First-principles data

We ran PET-OMat-S (machine-learned potential) on rhombohedral GaY2ScN4 (space group R-3m, rhombohedral) and found that its elastic stiffness constant C44 is 66.05 GPa, its isotropic Poisson ratio (VRH) is 0.335, its longitudinal wave velocity of the polycrystalline aggregate is 6.632 km s⁻¹, its polycrystalline shear wave velocity is 3.303 km s⁻¹ and its Debye temperature from elastic constants is 473.4 K.
We ran PBEsol on face-centered cubic platinum and found that its elastic stiffness constant C44 is 80.59 GPa, its isotropic Poisson ratio (VRH) is 0.392, its longitudinal wave velocity of the polycrystalline aggregate is 4.212 km s⁻¹, its polycrystalline shear wave velocity is 1.777 km s⁻¹ and its Debye temperature from elastic constants is 242.7 K. Measurements on it find a C44 of 76.5 GPa (fcc), a Poisson's ratio of 0.39 (298 K, annealed), a longitudinal speed of sound of 3.96 km/s (298 K), a transverse speed of sound of 1730 m/s (293 K) and a Debye temperature of 240 K (low-temperature value).
When ScCu2In (space group Fm-3m) (on the lattice of TiCu2In) is calculated with PBEsol, the elastic stiffness constant C44 is 102.3 GPa, the isotropic Poisson ratio (VRH) is 0.314, the longitudinal wave velocity of the polycrystalline aggregate is 5.443 km s⁻¹, the polycrystalline shear wave velocity is 2.837 km s⁻¹ and the Debye temperature from elastic constants is 386.2 K.
We ran PET-OMAD-S (machine-learned potential) on trigonal WAlCAs (space group P3m1, trigonal) and found that its elastic stiffness constant C44 is 29.28 GPa, its isotropic Poisson ratio (VRH) is 0.421, its longitudinal wave velocity of the polycrystalline aggregate is 4.817 km s⁻¹, its polycrystalline shear wave velocity is 1.776 km s⁻¹ and its Debye temperature from elastic constants is 237.9 K.